Computed values

LiEuPSe4 (space group Ama2) | r²SCAN+D4 | formation energy from the elements: -1.05 eV atom⁻¹
orthorhombic CrSb2 (space group No. 58) | r²SCAN | E_coh: 2.94 eV atom⁻¹
Co3S4 (space group Fd-3m) | r²SCAN | average volume per atom: 15.1 Å^3/atom [experiment: volume = 14.84 Å³/atom (diffraction)]
orthorhombic BaEr2CuO5 (space group No. 62) | PBE0 | ε_inf: 4.16
antifluorite Li2O, using the r²SCAN-relaxed structure | G0W0 from PBE | calculated Eg: 7.82 eV [experiment: band gap = 8.0 eV (single crystal)]
tetragonal Rh2TiSn (space group No. 139) | vdW-DF-cx | lattice parameter a: 4.094 Å | unit cell dimension c: 7.315 Å
Ba3MgTa2O9 (space group P-3m1) | BLYP | average volume per atom: 14.5 Å^3/atom [experiment: volume = 13.65 Å³/atom (diffraction)]
alpha-Gd | revPBE | magnetic moment per atom: 7.71 μ_B/atom [experiment: saturation moment per atom = 7.56 μB (hcp, 0 K)]
rutile MgF2 (space group P42/mnm) | rev-vdW-DF2 | average volume per atom: 11.1 Å^3/atom [experiment: volume = 10.87 Å³/atom (diffraction)]
A15 V3Ge | PBEsol | bulk modulus: 202 GPa [experiment: bulk modulus = 176.7 GPa (A15, 4 K, adiabatic)]
GdAlO3 perovskite | B3LYP | average volume per atom: 10.6 Å^3/atom [experiment: volume = 10.38 Å³/atom (295 K, diffraction)]
rock salt RbI (space group No. 225) | r²SCAN+rVV10, Reuss's bound at 300 K | bulk modulus: 11 GPa [experiment: bulk modulus = 11.1 GPa (300 K)]